## tetragonal V₂MgO₄ (space group I4₁/amd)
r2SCAN meta-GGA results
largest spin moment on one atom: 1.562 μB
measured: ordered moment 0.7 μB (for V, neutron diffraction)

## tetragonal ordered HgS₀.₅Te₀.₅ (space group I-42d), bromine on the sulfur site, 1 of 8 replaced
MS1 results
remark: doubtful: it includes the strain energy of another functional's geometry
substitution energy: -0.25 eV

## trigonal SrH₂S₂ (space group P-3m1), 2D form, 1-layer
r²SCAN+D3(BJ) results
calculated smallest direct gap: 4.594 eV

## Zr5InPb3 (space group P63/mcm), Zn substituting for In, 1 in 4
optPBE-vdW results
remark: doubtful: it includes the strain energy of another functional's geometry
substitution energy: -0.39 eV

## orthorhombic InMg₂Ba₆(001) slab (space group Fmmm), 9.1 Å thick layer
r2SCAN meta-GGA results
work function: 2.56 eV

## monoclinic ordered PbSn₂S₁.₅Se₁.₅ (space group P2/m)
vdW-DF2 results
remark: doubtful: it includes the strain energy of another functional's geometry
formation energy: -0.52 eV/atom

## triclinic Ga₄In₃As₇ (space group P1), neutral gallium monovacancy (site 4 of 4), simulation box of 28 atoms
r2SCAN meta-GGA results
mean outward shift of the defect site's first shell of neighbours: -0.199 Å
largest shift of a host atom: 0.446 Å

## α-VSr₂O₄(100) slab (space group I4/mmm), 7.6 Å thick layer
r2SCAN meta-GGA results
density of states within about 0.2 eV of the Fermi level: 0.153 states/eV per atom
spin polarisation near the Fermi level: 100 %
largest spin moment on one atom: 1.157 μB

## orthorhombic GaAsO₄(110) slab (space group C222₁), 15.0 Å thick layer
DFT-LDA results
remark: doubtful: it includes the strain energy of another functional's geometry
surface energy: 0.53 J/m2

## monoclinic ordered CdSe₀.₅Te₀.₅(010) slab (space group Cm), 6.7 Å thick layer
DFT (PBEsol) results
electron affinity: 3.88 eV

## ZrTi2V6Mn3 (space group Immm)
HSE06 hybrid DFT results
calculated band gap: 0.00 eV

## monoclinic Au₇Pd₅(100) slab (space group C2/m), 6.4 Å thick layer
r²SCAN+SOC results
remark: doubtful: it includes the strain energy of another functional's geometry
surface energy: 1.43 J/m2

## BaPd2GaSb (space group P4/nmm), (100) surface, 9.3 Å film
DFT (PBEsol) results
surface energy: 0.82 J/m2

## Pb5SSe3Te (space group Cm)
GW (G0W0@PBEsol) results
calculated widest gap near the Fermi level: 0.631 eV
calculated gap between filled and empty levels: 0.631 eV

## hexagonal PdScY (space group P-62m)
PET-OMAD-S (machine-learned potential) results
formation energy: -0.63 eV/atom

## monoclinic ordered Cd₀.₁₂₅Hg₀.₁₂₅Zn₀.₇₅Te₀.₁₂₅Se₀.₈₇₅ (space group Cm)
HSEsol results
calculated band gap: 1.32 eV